Au1 Cl6 Ti1 (P-1, triclinic); DFT-LDA; net magnetization: 0.00 μ_B/atom
LaMnSbO6 (P312); GGA-PBEsol; net magnetization: 0.33 μ_B/atom
MnGa4 (Im-3m); r²SCAN+SOC; net magnetization: 0.00 μ_B/atom
Co3 Ni1 (Pm-3m, cubic); HISS (remark: doubtful: the cell isn't fully relaxed); net magnetization: 1.69 μ_B/atom
Au2 Mg1 Mn1 N2 Ni4 (I4/mmm, tetragonal), biaxially strained by -3% in the (100) plane; HSE (remark: not the ground state); net magnetization: 0.57 μ_B/atom
CoNi5 (P4/mmm); DFT-LDA; net magnetization: 0.78 μ_B/atom
anti-ThCr2Si2-type Gd2BiO2, uniaxial [001] strain of +1%, laterally clamped; r²SCAN; net magnetization: 2.80 μ_B/atom
iron distannide (Fmmm, orthorhombic); HSE; net magnetization: 0.00 μ_B/atom
Ca2 Mn1 O3 (Immm, orthorhombic); DFT-LDA; net magnetization: 0.53 μ_B/atom
Co2 Fe3 (C2/m, monoclinic), biaxially strained by +2.4% in the (001) plane; DFT-LDA; net magnetization: 2.23 μ_B/atom
Mn1 N1 Ni2 Pt1 (P4/mmm, tetragonal); rev-vdW-DF2+SOC; net magnetization: 0.00 μ_B/atom
Br4 Cu1 Sr1 (I4/mcm, tetragonal); GGA-PBEsol; net magnetization: 0.08 μ_B/atom
Co2 Pd1 Y3 (P4/mmm, tetragonal); HISS; net magnetization: 0.17 μ_B/atom
Bi2 O5 V1 (Cmc2_1, orthorhombic); r²SCAN; net magnetization: 0.12 μ_B/atom
F6 Mo1 Pb1 (R-3m, rhombohedral), in the unit cell of BaMoF6; r²SCAN; net magnetization: 0.25 μ_B/atom
Na2TiCrTe4 (P2/m); WC; net magnetization: 0.50 μ_B/atom
F6 Fe1 Fr1 (R-3, rhombohedral), in the unit cell of FrOsF6; HSE; net magnetization: 0.38 μ_B/atom
C2 N3 Ta4 Ti1 (P3m1, trigonal); DFT-LDA; net magnetization: 0.00 μ_B/atom
MnCoGa (I4mm); rev-vdW-DF2; net magnetization: 1.39 μ_B/atom
VMoSe2Te2 (P-6m2); EV93; net magnetization: 0.17 μ_B/atom
Co1 Ga3 Ti2 (P4/mmm, tetragonal); r²SCAN; net magnetization: 0.12 μ_B/atom
Hf4 S6 Se4 V1 (P3m1, trigonal), in the unit cell of Hf4ZrS6Se4; rVV10; net magnetization: 0.07 μ_B/atom
D019 Mn3Ge, biaxially strained by +0.8% in the (0001) plane; r²SCAN+rVV10; net magnetization: 2.65 μ_B/atom [measured: unstrained Mn3Ge (D0_22, I4/mmm): saturation moment per atom = 0.23 μB (298 K, composition Mn3.4Ge)]
K3LaTb2S6 (C2/m); r²SCAN; net magnetization: 1.00 μ_B/atom
L10 iron platinum, at 6 GPa; DFT-LDA; net magnetization: 1.52 μ_B/atom [measured: FePt (P4/mmm) at ambient pressure: net moment = 1.7 μB/atom]
Mo1 S2 Se4 Sn2 (P-3m1, trigonal); HSE; net magnetization: 0.22 μ_B/atom
F1 Mn1 Te1 (P3m1, trigonal), in the unit cell of MnSeF; HSE; net magnetization: 1.51 μ_B/atom
double perovskite Ba2ErTaO6; LDA+U; net magnetization: 0.30 μ_B/atom
Co1 Fe1 Ni2 (P4/mmm, tetragonal), biaxially strained by +2% in the (001) plane; OFR2; net magnetization: 1.43 μ_B/atom
Ag1 Fe1 O6 Sr2 (R-3, rhombohedral); AM05; net magnetization: 0.35 μ_B/atom
Cr1 In1 Li2 O4 (C2/m, monoclinic); PBEsol+SOC; net magnetization: 0.00 μ_B/atom
Co1 Mo3 (C2/m, monoclinic); DFT-LDA; net magnetization: 0.29 μ_B/atom